Computed values

[PBE0@PBE] Mg2 S3 Se1 Zn2 (P3m1), (11-20) surface plane, slab thickness = 9.8 Å: calculated band gap = 4.30 eV
[r2SCAN meta-GGA] Ba1 O6 Pb1 Ti2 (P4mm): calculated band gap = 2.21 eV
[PBE0@PBE] Br2 Ge1 La2 (R-3m), isolated sheet, number of layers: 3: calculated band gap = 1.36 eV
[r2SCAN+rVV10] MoWTe4 (C2/m), sheet, 1 layer: calculated band gap = 1.17 eV
[HSE06@PBE] MgTe (P6422), (10-10) surface, 10.3 Å film: calculated band gap = 2.67 eV [experiment: bulk MgTe (F-43m): band gap = 3.6 eV]
[r2SCAN meta-GGA] Al1 B3 Cr1 (Cm), (010) surface plane, slab thickness = 8.8 Å (remark: doubtful): calculated band gap = 0.00 eV
[r2SCAN+rVV10] O4 Si1 Sn1 (Cmmm): calculated band gap = 2.49 eV
[HSE06 hybrid DFT] Mo1 S1 Se1 Te2 W1 (Pmn2_1): calculated band gap = 1.03 eV
[PW91+SOC] Al4 As3 P1 (P-43m): calculated band gap = 1.27 eV
[r2SCAN meta-GGA] rock-salt CdO, (001) surface plane, slab thickness = 9.4 Å: calculated band gap = 0.25 eV [experiment: bulk CdO (Fm-3m): optical gap = 2.5 eV (direct)]
[DFT (PBEsol)] O1 Zn1: calculated band gap = 0.68 eV [experiment: band gap = 3.37 eV (powder, 10 K, photoluminescence)]
[WC] Ag1 Cu3 I4 (P-43m): calculated band gap = 1.34 eV
[HSE06@PBE] AlH3 (Pnnm): calculated band gap = 4.25 eV [experiment: AlH3 (R-3c): optical gap = 3.72 eV (powder, UV-vis diffuse reflectance absorption edge)]
[DFT (PBE)] Nb1 O1, (110) slab, ≈8 Å thick, Nb → W substitution at the outermost Nb sites: calculated band gap = 0.00 eV
[r2SCAN meta-GGA] Cd1 Sb1 (Pbca), (001) surface plane, slab thickness = 17.1 Å: calculated band gap = 0.70 eV [experiment: bulk Cd1 Sb1 (Pbca): band gap = 0.46 eV (298 K)]
[DFT (PBEsol)] YSc2InAlN5 (Imm2), (010) surface, 4.6 Å film: calculated band gap = 1.08 eV